First-principles data

formula & symmetry & case & functional & remark & result & lab value \\
\hline
Ni$_2$RuFeY$_4$ & #139 & (110) biaxial strain, ε = -2.25% & PET-OMat-S (machine-learned potential) & - & atomic volume 18.7 A^3/atom & - \\
10H-SiC & P3m1 & +1% uniaxial strain along [0001] & SevenNet-l3i5 (machine-learned potential) & - & atomic volume 10.6 A^3/atom & unstrained SiC (P3m1): volume 10.34 Å³/atom (diffraction) \\
Tl$_2$CdPbBr$_6$ & R3 & - & r²SCAN & - & hole effective mass m$_h$* harmonically averaged over directions 1.037 m_e & - \\
BeMg$_4$Se$_5$ & I$\bar{4}$ & - & SCAN & doubtful: it includes the strain energy of another functional's geometry & E$_f$ -1.32 eV/atom & - \\
ZnIn$_2$TiO$_6$ & R3 & ε_[0001] = -1.5%, uniaxial & r²SCAN & - & calculated band-gap energy 2.91 eV & - \\
Rb$_2$Ag$_2$TiSe$_4$ & C222 & - & r²SCAN & - & average high-frequency dielectric constant 4.935; polarization-averaged long-wavelength refractive index 2.222 & - \\
Sc$_4$SnO$_8$ & C2/m & lattice parameters set to Ga$_4$SnO$_8$ values & PBEsol & - & low-frequency dielectric constant 14.1 & - \\
MgTi$_5$ & P$\bar{6}$m2 & - & r2SCAN+SOC & - & atomic volume 18.0 A^3/atom & - \\
Mg$_2$HgZnTe$_4$ & Pmm2 & - & HSE06 & - & calculated E$_g$^dir 1.812 eV & - \\
La4Cu3Ge & Pmm2 & +2.4% biaxial strain in the (001) plane, other dimensions held & HISS & - & calculated band-gap energy 0.00 eV & - \\
BaGaInS$_4$ & P4/nbm & - & r2SCAN+rVV10 & - & hole effective mass m$_h$* harmonically averaged over directions 1.165 m_e & - \\
V$_2$WSi$_6$ & C222 & - & optB88-vdW & - & atomic volume 13.3 A^3/atom & - \\
Zn$_2$PbO$_4$ & Fd$\bar{3}$m & - & HSEsol+SOC & - & atomic volume 11.8 A^3/atom & - \\
Ti$_6$AlGaC$_2$ & Fm$\bar{3}$m & - & r²SCAN & - & bulk modulus B 163 GPa & - \\
ScInW2O8 & P-3m1 & - & LDA & - & average high-frequency dielectric constant 3.628; polarization-averaged long-wavelength refractive index 1.905; optical anisotropy Δn (n$_e$ − n$_o$) -0.082 & - \\
Ta2NbWRu2 & Cmmm & at 15 GPa & HSE06 & - & atomic volume 15.2 A^3/atom & - \\
Li$_3$BrICl & Cc & (100) in-plane biaxial strain of -1.5% & HSE06 & - & calculated band-gap energy 5.47 eV & - \\
chalcopyrite MgSiP$_2$ & I$\bar{4}$2d & external pressure of 0.5 GPa & r²SCAN & - & calculated E$_g$^dir 1.599 eV & MgSiP2 (chalcopyrite, I-42d) at ambient pressure: band gap 2.03 eV (298 K, pseudodirect, E perpendicular to c, photoconductivity) \\
Sc3ZnO & Pm-3m & - & MS2 & - & density of states within about 0.4 eV of the Fermi energy 0.447 states/eV per atom & - \\
1T-PtS$_2$ & - & - & SCAN+rVV10 & - & atomic volume 18.9 A^3/atom & volume 18.26 Å³/atom (diffraction) \\
Zr$_2$Ti$_3$VO$_2$ & Imm2 & - & r²SCAN & - & wavenumber of the lowest-lying optical phonon at the Brillouin zone centre (negative if imaginary) 143.0 cm-1 & - \\
AgLaCuGa$_2$ & I$\bar{4}$m2 & - & PBEsol & - & bulk modulus B 91 GPa & - \\
NbCrCo & Imma & external pressure of 6 GPa & PET-OMat-S (machine-learned potential) & - & atomic volume 12.9 A^3/atom & - \\
Cu$_2$Zn$_3$ & P$\bar{3}$m1 & - & PET-OMAD-S (machine-learned potential) & - & atomic volume 14.0 A^3/atom & - \\